Formula; Space group; System; measured; Method; Remark; Result
tausonite (SrTiO3); -; external pressure of 8 GPa; "SrTiO3 (cubic, Pm-3m) at ambient pressure: refractive index = 2.41 (298 K); SrTiO3 (perovskite, Pm-3m) at ambient pressure: electronic permittivity = 5.2; SrTiO3 (phase not stated) at ambient pressure: size of the birefringence = 0.0024 (single crystal, fully 18O-substituted, approximate low-temperature maximum, under 1.40 kV/cm along [110], rotating analyzer)"; DFT (PBEsol); -; "frequency of the lowest Γ-point optical mode (negative values denote imaginary frequencies) 92.60 1/cm; one-third of the trace of the high-frequency dielectric tensor 6.240; directionally averaged long-wavelength refractive index 2.498; signed birefringence (nε − nω) 0.000"
ordered GeS0.5Te0.5; Cm; -2.25% (100) biaxial strain, out-of-plane dimension fixed; -; DFT (LDA); -; "strain energy per atom 10.83 meV/atom; mean in-plane stress σ∥ (positive = tensile) -3.525 GPa"
Bi2In2Se3Te3; Cm; -; -; PBE+D3(BJ); -; "theoretical density 6.993 g/cm3; ⟨dNN⟩ 2.776 angstrom; unit cell dimension a 15.25 angstrom; lattice parameter b 4.097 angstrom; c 9.704 angstrom; angle between the a and c axes of the conventional cell 97.00 deg"
HfNb2Mo3N6; P3m1; ε_[1-100] = -3%, uniaxial; -; DFT (PBEsol); -; volume 10.2 Å^3/atom
ordered Ga0.75Al0.25N; Cm; -; -; PET-OMat-S (machine-learned potential); -; volume 11.5 Å^3/atom
LiV6O15; Cm; -; -; PBE+U; -; magnetic moment 0.04 Bohr magnetons per atom
TiPtS4; P2/m; in the ZrPtS4 lattice; -; DFT (r2SCAN); doubtful; average electron effective mass 1.34 m0
ScBN2; P-6m2; -; -; DFT (r2SCAN); -; "electronic density of states near the Fermi level (within about 0.2 eV) 0.344 states/eV per atom; mean magnitude of the group velocity on the Fermi surface 1.848 10⁵ m/s"
BaCd2P2; P-3m1; -; -; DFT (PBE); -; volume 26.1 Å^3/atom
ordered CdS0.5Te0.5; P3m1; -; -; hybrid DFT (HSE06); -; calculated electronic band gap 0.96 eV
ordered Mg0.5Zn0.5Se0.5Te0.5; Pmm2; biaxially strained by +1.5% in the (001) plane; -; WC; -; "mh* (harmonic average over directions) 0.319 m0; strain energy per atom 1.883 meV/atom; mean in-plane stress σ∥ (positive = tensile) 0.687 GPa"
TiNbSi4; F222; +1.6% uniaxial strain along [100]; -; SevenNet-l3i5 (machine-learned potential); -; "strain energy per atom 2.061 meV/atom; applied uniaxial stress (σ > 0 for tension) 2.794 GPa"
Hf2TiC3; I4/mmm; -; -; PET-OMat-S (machine-learned potential); -; compression modulus 232 GPa
FeB-type HfSi; Pnma; -2% biaxial strain in the (001) plane; unstrained HfSi (Pnma): volume = 16.97 Å³/atom (diffraction); PET-MAD-S 1.6 (machine-learned potential); -; volume 16.4 Å^3/atom
CdSb; Pbca; biaxially strained by -1.5% in the (001) plane; unstrained CdSb (Pbca): volume = 28.46 Å³/atom (diffraction); DFT (LDA); -; volume 27.1 Å^3/atom
Al2NP; R3m; -; -; PBE+D3; doubtful: the k-mesh, or the interpolation on it, may be too coarse; compression modulus 113 GPa
Mn2FeNi9; Cmmm; +2% biaxial strain in the (001) plane; -; DFT (PBEsol); -; volume 10.9 Å^3/atom
Pt6PbSb; P4/mmm; ε_[110] = -1.5%, uniaxial; -; DFT (PBE); -; calculated electronic band gap 0.00 eV
Sn2CGe; P-4m2; -; -; PBE+D3(BJ); -; frequency of the lowest Γ-point optical mode (negative values denote imaginary frequencies) 71.32 1/cm
HfTi3O8; C222; +0.75% uniaxial strain along [100]; -; SevenNet-l3i5 (machine-learned potential); -; volume 12.4 Å^3/atom
Cs2PbSnI6; P4/mmm; -; Cs2PbSnI6 (alloy, Pnma): band gap = 1.35 eV (film, optical absorption onset); MS2; -; calculated electronic band gap 0.84 eV
K6S2HCl; C2; -; -; PBE+D4; -; calculated electronic band gap 2.25 eV
AgCuAl3; Cm; +0.8% uniaxial strain along [100]; -; DFT (r2SCAN); -; "distance from Cu to its farthest first-shell neighbor 2.924 angstrom; mean strain normal to the load axis -0.306 %"
ordered W0.5Mo0.5Se2; C2/m; ε_[010] = -1.5%, uniaxial; W0.5Mo0.5Se2 (monolayer, P63/mmc): optical gap = 1.57 eV (monolayer, 300 K, photoluminescence); HSE06@PBE; -; calculated electronic band gap 1.24 eV
Sr2SnTiO6; P4/mmm; -; -; DFT (PBEsol); -; formation energy from the elements -2.75 eV atom⁻¹
BaNi2PAs; I4mm; -; -; DFT (PBEsol); -; "theoretical density 6.418 g/cm3; ⟨dNN⟩ 2.473 angstrom; unit cell dimension a 3.963 angstrom; c 11.88 angstrom; average distance from the Ni site to its 4 nearest neighbors 2.279 angstrom"
ZnSnN2; P-6m2; -; -; PBE+D3(BJ); -; volume 14.9 Å^3/atom
Li2BiVO6; P4/m; -; -; DFT (PBEsol); -; volume 11.2 Å^3/atom
Ba2LaRuO6; R-3; external pressure of 1.5 GPa; -; DFT (r2SCAN); -; magnetic moment 0.30 Bohr magnetons per atom
GdMn8Fe4; I4/mmm; -; -; PBE+U; -; formation energy from the elements 0.03 eV atom⁻¹
RuOCl2; -; free-standing 2D crystal; -; MS2; -; work function φ 6.06 eV
PbCaFeTaO6; F-43m; -; -; MACE-MPA-0 (machine-learned potential); -; frequency of the lowest Γ-point optical mode (negative values denote imaginary frequencies) -185.3 1/cm